Simulation summary

Within PBEsol+D3(BJ), B substituting for Zn in ZnGaAlS4 [I-4] (1 in 5) (remark: doubtful: it includes the strain energy of another functional's geometry) is found to have a substitutional energy of 3.0 eV. The (10-10) face of SnPd2 [P-62m] (6.4 Å thick film) was studied in r2SCAN, where its avg. NN distance rNN equals 2.671 Å, its z_max − z_min of the slab's atomic positions equals 4.482 Å and its min. internuclear distance equals 2.644 Å. Within LDA, Br_Se (site 1 of 2) in La8As3PSe4 [R-3m] (1-in-8 replacement) is found to have a DOS within ~0.4 eV of EF of 0.403 states/eV per atom. Br substituting for As in CdAs2 [I4122] (1 in 16) was studied in PET-MAD-S 1.6 (machine-learned potential), where its substitutional energy equals 0.6 eV. Within HISS, rhombohedral KNbO3 [R3m] is found to have a calculated widest gap in the density of states around EF of 4.218 eV and a calculated energy of the lowest unoccupied state relative to the highest occupied state of 4.218 eV. Within r2SCAN, Hf_Zr (13-fold site) in Zn2AgZr3 [P4/mmm] (1-in-12 replacement) is found to have a DOS within ~0.4 eV of EF of 0.799 states/eV per atom. Zn5Sc4Lu2Si [C2/m] was studied in MACE-MPA-0 (machine-learned potential), where its mean atomic volume equals 19 Å³/atom. The (110) face of Al5CoRh4 [P4/mmm] (8.3 Å thick film) was studied in HSE06 (remark: doubtful: it includes the strain energy of another functional's geometry), where its γ_surf equals 2.1 J/m2. Within HSE06, the (110) surface of Zr2AuAg [P4mm] (7.4 Å film) is found to have a work function Φ of 4.2 eV. The (010) face of ordered Cd0.8Zn0.2S0.6Se0.4 [Cm] (8.2 Å thick film) was studied in HSE06, where its electron affinity χ equals 3.9 eV. Within PBEsol, Ni_V in A15 PdV3 (1-in-24 replacement) is found to have a DOS within ~0.4 eV of EF of 1.261 states/eV per atom. Ge7SbSi16 [P-3m1] (far pair) was studied in HSE06 (remark: doubtful: it includes the strain energy of another functional's geometry), where its binding energy Eb of the defect pair (negative for attraction) equals 0.162 eV. ordered Ga0.25Al0.75Sb0.5As0.5 [Amm2] was studied in AM05, where its effective mass of electrons equals 0.07 m_0. The (11-20) face of Cu2YMg2Ge2 [R-3m] (6.3 Å thick film) was studied in LDA, where its calculated band gap equals 0.0 eV. Within PBEsol, the (100) surface of Hg2SeTe [P-4m2] (11.2 Å film) is found to have an ionization energy of 4.9 eV. Within HSE06, the (111) surface of ceria (CeO2) [Fm-3m] (15.6 Å film) is found to have a calculated band gap of 3.6 eV. Experimentally, bulk CeO2 (Fm-3m) has a band gap of 3.19 eV. Within PBEsol, Cu3Au [I4/mmm] is found to have a mean atomic volume of 13 Å³/atom. When Cu3Au (Pm-3m) is measured, the volume is 13.08 Å³/atom (diffraction). Zn3P2O8 [P-1] was studied in HSE06 (remark: doubtful: it includes the strain energy of another functional's geometry), where its heat of formation equals -2.0 eV/atom. Experiment gives Zn3P2O8 (phase not stated) a formation enthalpy of -2892 kJ/mol (298 K). ordered In0.5Ga0.5AlBP3 [P1] was studied in TASK, where its effective mass of electrons equals 0.33 m_0. Within r2SCAN, CuNi3S8 [R-3] is found to have a cell parameter a of 8.015 Å and a lattice parameter c of 9.697 Å. Te_S (site 2 of 2) in ordered HfS0.8Se1.2 [P-1] (1-in-8 replacement) was studied in r²SCAN+D3(BJ), where its calculated widest gap in the density of states around EF equals 0.852 eV and its calculated energy of the lowest unoccupied state relative to the highest occupied state equals 0.852 eV. In the lab, undoped HfS0.8Se1.2 (alloy, CdI2-type layered hexagonal, P-3m1) shows a band gap of 1.54 eV (300 K, optical absorption). Within HSE06, ordered CdAl0.5In1.5O4 [R-3m] is found to have a heat of formation of -1.7 eV/atom. Cl_S in Sc6Te3SeS2 [C2/m] (doped with 16.7% chlorine) was studied in HSE06, where its DOS within ~0.4 eV of EF equals 0.236 states/eV per atom. Within optPBE-vdW, neutral Vac_Sn in SnCuBa [P6_3/mmc] (24-site supercell) is found to have a DOS within ~0.4 eV of EF of 0.645 states/eV per atom.